Al₂AsP (P-4m2), 4/4 SL by PBEsol -> orientation-averaged phonon thermal conductivity at 300 K 35.18 W/(m K), lattice thermal conductivity κ⊥ (normal to c) at 300 K 41.09 W/(m K), κL along the c axis at 300 K 23.37 W/(m K), isotopically pure lattice thermal conductivity κ_pure at 300 K, averaged over x, y and z 35.18 W/(m K)
RhO2 (P42/mnm), -4.5% biaxial strain in the (110) plane by r2SCAN -> volume per atom 9.7 Å³/atom
lead dihydride (PbH₂) (P4₂/mnm) by PBEsol -> density 7.527 g/cm3, average nearest-neighbour interatomic distance 2.209 angstrom, unit-cell edge length a 4.945 angstrom, length of lattice vector c 3.774 angstrom, ⟨d⟩ from the Pb site to its 6 NNs 2.259 angstrom
K2S (Fm-3m), at 3 GPa by GW (G0W0@PBE) -> theoretical band gap Eg 4.52 eV
AuPd₂In (P-3m1) by PET-OMAD-S (machine-learned potential) -> volume per atom 16.7 Å³/atom
fluorite calcium fluoride, (001) in-plane biaxial strain of +4.5% by PBEsol -> volume per atom 14.2 Å³/atom [measured: unstrained CaF2 (Fm-3m): volume 13.50 Å³/atom (100 K, diffraction)]
Zn₂STe (P-4m2), (001) in-plane biaxial strain of +3.6% by PBEsol -> longitudinal acoustic velocity (polycrystalline average) 4.221 km s⁻¹, shear sound speed (polycrystalline) 2.302 km s⁻¹, elastic-constant Debye temperature TD 265.3 K
epsilon-hafnium dihydride by PBE -> bulk modulus 148 GPa